## SrPtSO6 (P312)
r²SCAN+D3(BJ)-ATM results
remark: without LO-TO splitting
top optical phonon: 755 cm-1

## SnPbBe2SeTe3 (Pm)
SevenNet-l3i5 (machine-learned potential) results
bulk modulus: 32 GPa

## Sr2Cu2HfSe5 (C2/m)
HLE16 results
mean electron mass: 0.65 m_e

## Ba2AlNbO6 (Fm-3m)
MACE-MPA-0 (machine-learned potential) results
volume: 13.1 Å³/atom

## Au2AgAl (P4/mmm)
WC results
density of states within about 0.2 eV of the Fermi level: 0.264 states/eV per atom
mean Fermi velocity: 10.72 10⁵ m/s

## Zn3Se2Te (Imm2), -3% biaxial strain parallel to (001)
DFT (PBEsol) results
volume: 23.5 Å³/atom

## NaYSeTe (I212121), -1.6% biaxial strain parallel to (001)
DFT (PBEsol) results
remark: doubtful: it relaxed to a cell whose proportions differ from the given one's by over 8%
computed smallest direct gap: 2.166 eV

## LiScNiSi (F-43m)
DFT (PBEsol) results
lattice constant a: 5.910 Å
density: 4.462 g/cm³
mean distance to the nearest neighbour: 2.559 Å

## ScMnNiPt (F-43m), using the ScMnRhPt cell parameters
DFT (PBEsol) results
net moment: 1.12 μB/atom

## ZrVAg (P4/nmm)
hybrid DFT (HSE06) results
density of states within about 0.2 eV of the Fermi level: 0.709 states/eV per atom

## Zr2VSi2 (P4/mbm)
AM05+SOC results
density of states within about 0.2 eV of the Fermi level: 0.590 states/eV per atom

## Zn2AsBr (P-4m2)
DFT (PBEsol) results
lowest optical phonon at the zone centre (negative if imaginary): 54.65 cm⁻¹

## Zr4RuPd (P4/mmm)
DFT (PBEsol) results
remark: without LO-TO splitting
top optical phonon: 238 cm-1

## KAs4O6Cl (P6/mmm)
PET-OMat-S (machine-learned potential) results
volume: 19.1 Å³/atom
measured: volume 17.68 Å³/atom (diffraction)

## Cd8S7O (P3m1)
hybrid DFT (HSE06) results
computed band gap: 1.77 eV

## LiCdPS4 (I-4)
hybrid DFT (HSE06) results
computed band gap: 3.98 eV

## Nb7Ir (I4/mmm)
PET-OMat-S (machine-learned potential) results
remark: without LO-TO splitting
top optical phonon: 236 cm-1

## M-fergusonite LuNbO4, uniaxial [100] strain of +1.6%
DFT (r2SCAN) results
volume: 11.9 Å³/atom

## Mg2Zr2Cd (I4/mmm), using the Mg2Zr2Zn cell parameters
DFT (r2SCAN) results
lowest optical phonon at the zone centre (negative if imaginary): 109.5 cm⁻¹

## PtAg3 (Pm-3m), at 4 GPa
DFT (r2SCAN) results
lattice constant a: 4.015 Å
density: 13.30 g/cm³
mean distance to the nearest neighbour: 2.839 Å
shortest distance from Pt to its first shell of neighbours: 2.839 Å
longest distance from Pt to its first shell of neighbours: 2.839 Å
change in volume: -2.684 %

## Ca2Co3Au (R-3m)
PET-OMat-S (machine-learned potential) results
energy of formation: -0.10 eV/atom

## CuAgZnSiTe4 (I-4)
DFT (r2SCAN) results
energy of formation: -0.21 eV/atom

## Y5C (R-3m)
optPBE-vdW results
energy of formation: -0.18 eV/atom

## CrTiWN3 (P3m1)
DFT (PBEsol) results
bulk modulus: 344 GPa